Calculated properties

compound  symmetry  system  method  result  observed
Ti3BeGe4Sb2  P4/nmm  -  r2SCAN  incompressibility 113 GPa  -
(001)-oriented V9SiO25 surface  P-1  on: anion  r2SCAN+U  ΔE_H* (anion site) -3.12 eV  -
(101)-oriented Ca2CuAlO3S surface  P4/nmm  -  r2SCAN  surface energy γ 1.07 J m-2  -
(102)-oriented Be2GaPN4 surface  I-42m  -  r2SCAN  ionisation energy 5.69 eV  -
Li3SrCaPN4  P21  -  HSE06  formation enthalpy -0.90 eV per atom  -
beta-Mg3As2  P-3m1  -  HSE06  theoretical smallest valence-to-conduction band separation at the same k-point 1.77 eV  Mg3As2 (cubic, Ia-3): band gap 2.6 eV
SrCo4Si2  P4/nmm  -  r2SCAN  incompressibility 52 GPa  -
Li2V7Si4S16  P1  gap: HSE06, wavelength: 589, thickness: 500  r2SCAN+rVV10 with independent particles and HSE06's gap, at long wavelengths  n(0) (IPA) 2.44; Δn(ω→0) in the IPA 0.080  -
PdCu2Be3  P-3m1  -  r2SCAN  ρ_calc 7.09 g/cc; energy relative to competing phases 20 meV atom⁻¹; cohesive energy E_c 4.13 eV per atom; total DOS at the Fermi energy 0.27 per eV per atom  -
pyrite-type GeN2  Pa-3  -  G0W0 from r2SCAN (with r2SCAN's spin-orbit coupling added)  theoretical minimum direct band gap (G0W0+SOC) 4.47 eV; lowest direct bandgap relative to the fundamental bandgap (one-shot GW with spin-orbit interaction) 0.50 eV  -
NiAs-type nickel(II) telluride  -  -  r2SCAN  average volume per atom 18.5 Å³/atom  volume 18.45 Å³/atom (diffraction)
Hf2TaOs4In  P4/mmm  -  r2SCAN  shear modulus G 135 GPa; Young's modulus 344 GPa  -